DFT results

PET-MAD-S 1.6 (machine-learned potential) gives ScGaN2 [P4/mmm] an enthalpy of formation of -1.1 eV per atom.
PBE gives CsCl-type TiCu an enthalpy of formation of -0.1 eV per atom. In the lab, TiCu (P4/nmm) shows a formation enthalpy of -19.2 kJ/mol (powder, high-temperature calorimetry).
MACE-MPA-0 (machine-learned potential) predicts that Hf2NTe [No. 25] (remark: doubtful: it relaxed to a cell whose proportions differ from the given one's by over 8%) has a G_Hill of 42.44 GPa, a VRH Young's modulus of 115.0 GPa, a Poisson's ratio (Voigt–Reuss–Hill average) of 0.354, an isotropic aggregate VP of 4.022 km/s, a polycrystalline shear wave velocity of 1.909 km/s and a Debye temperature ΘD from the average sound velocity of 245.0 K.
PBE predicts that RuNiGeSi [No. 11] ((010) biaxial strain, ε = +4.5%) has a calculated bandgap of 0.0 eV.